compound & symmetry & system & method & result & experiment \\
\hline
GaSb & P4/mmm & - & MACE-MPA-0 (machine-learned potential) & volume 24 Å³/atom & - \\
CuCr₂O₄ & Imma & - & PBE & magnetic moment 0.0 μB/atom & CuCr2O4 (spinel): saturation moment per atom 0.103 μB (4 K) \\
tetragonal BaTiO₃ & - & - & MACE-MPA-0 (machine-learned potential) & energy relative to the Amm2 structure 2.73 meV/atom & - \\
LiNbO₃ & C2/m & - & PBE & density 3.876 g/cm³; mean distance to the nearest neighbour 1.971 Å; lattice constant a 5.093 Å; lattice constant b 9.768 Å; lattice constant c 5.161 Å; β of the conventional cell 99.25 ° & LiNbO3 (trigonal 3m, R3c): density 4.64 g/cm³ (single crystal) \\
ordered ZnSe₀.₅Te₀.₅ & P3m1 & - & HSE06 & calculated band gap 1.7 eV & ZnSe0.5Te0.5 (alloy, F-43m): band gap 2.12 eV \\
W & - & - & SevenNet-0 (machine-learned potential) & volume 16 Å³/atom & volume 15.85 Å³/atom (diffraction) \\
IrRhAl₂ & P4/mmm & +2% biaxial strain in the (001) plane & LDA & lowest optical phonon at the zone centre (negative if imaginary) 120.2 cm⁻¹ & - \\
MgO & - & +2.4% biaxial strain in the (001) plane, other dimensions held & PBE & mean distance to the nearest neighbour 2.123 Å; shortest distance from O to its first shell of neighbours 2.123 Å; longest distance from O to its first shell of neighbours 2.174 Å & - \\